Q: What does PBEsol give for L10 PtFe (No. 123) (+1.6% biaxial strain in the (001) plane, other dimensions held) (remark: not the ground state)?
A: The magnetization M is 0.00 μ_B/atom.
Experiment gives unstrained PtFe (P4/mmm) a net moment of 1.7 μB/atom.

Q: What does PBEsol give for Cu2CoHfSe4 (No. 121)?
A: The magnetization M is 0.38 μ_B/atom.

Task: estimate the r2SCAN result for Mn5Ir (No. 65).
Answer: magnetization M 0.00 μ_B/atom

Task: estimate the PBEsol result for NiRh3Co4 (No. 99) (-2.25% uniaxial strain along [110]).
Answer: magnetization M 0.92 μ_B/atom

Q: What does r2SCAN give for Mo3Pt12Al (No. 123) (on the lattice of Cr3Pt12Al)?
A: The magnetization M is 0.34 μ_B/atom.

Q: What does PBEsol give for IrNiPd4 (No. 38) (+1.5% biaxial strain in the (001) plane)?
A: The magnetization M is 0.32 μ_B/atom.

Q: What does PBEsol+SOC give for HfFe2 (No. 227) (on the lattice of HfMo2)?
A: The magnetization M is 1.26 μ_B/atom.
Measurements on unstrained HfFe2 (MgCu2 type, Fd-3m) find a saturation moment per atom of 0.973 μB.

Q: What does PBEsol+U give for cubic Mn3B7O13Br boracite (spins 120° order)?
A: The magnetization M is 0.00 μ_B/atom.

Task: estimate the HSE06 result for CuC4N6 (No. 136) (on the lattice of MnC4N6).
Answer: magnetization M 0.09 μ_B/atom

Task: estimate the LDA (VWN) result for NbRuCo4 (No. 216).
Answer: magnetization M 0.83 μ_B/atom

Task: estimate the GAM result for Ba2YFe3O8 (No. 123).
Answer: magnetization M 1.02 μ_B/atom

Q: What does PBEsol give for Ir3PtMn (R3m) (at 2.5 GPa)?
A: The magnetization M is 0.17 μ_B/atom.

Task: estimate the WC result for Rb2NiF5 (No. 123) (spins ferromagnetic).
Answer: magnetization M 0.01 μ_B/atom

Q: What does vdW-DF-cx give for Ca2LaRuO6 (P-1)?
A: The magnetization M is 0.30 μ_B/atom.

Task: estimate the rev-vdW-DF2 result for Ta2WVS8 (No. 156) (remark: doubtful).
Answer: magnetization M 0.07 μ_B/atom

Q: What does vdW-DF-cx give for BaMn2In2 (No. 139)?
A: The magnetization M is 0.00 μ_B/atom.